Simulation summary

- beta-Sn3N4, [0001] axis strained uniaxially by +2%: PBE0 calculated band gap 2.05 eV [experiment: unstrained Sn3N4 (γ, spinel, Fd-3m): band gap = 1.6 eV (direct, approximate)]
- PdPb2 [I4/mcm], +1.5% uniaxial strain along [001]: PBEsol calculated band gap 0.00 eV [experiment: unstrained PdPb2 (C16, I4/mcm): band gap = 0 eV (a metal, no gap)]
- SnIn2Se4 [I-4m2]: PET-MAD-S 1.6 (machine-learned potential) formation energy -0.50 eV per atom
- Mg4Zn3O7 [C2/m], C2/m-type order, 48% pairs of dissimilar atoms: MACE-MPA-0 (machine-learned potential) energy relative to the Cm order -0.508 meV/atom
- HfTiO4 [Pc]: SevenNet-l3i5 (machine-learned potential) (remark: doubtful) formation energy -3.28 eV per atom [experiment: HfTiO4 (orthorhombic alpha-PbO2 type, disordered, Pbcn): formation enthalpy = -2034 kJ/mol, or -3.513 eV/atom (powder, 298 K, oxide-melt solution calorimetry with tabulated oxide enthalpies)]
- MgZnO2 [Cmmm], biaxial ε∥ = -0.8%, (001) plane: PBE volume 12.7 Å³ per atom
- NiSi [Pmmn], uniaxially strained by +1.5% along [010], zero transverse strain: PBEsol density of states within about 0.2 eV of the Fermi level 0.280 states/eV per atom, mean Fermi velocity 5.837 10⁵ m/s
- Ge4SeS3 [Cm]: PBE volume 21.5 Å³ per atom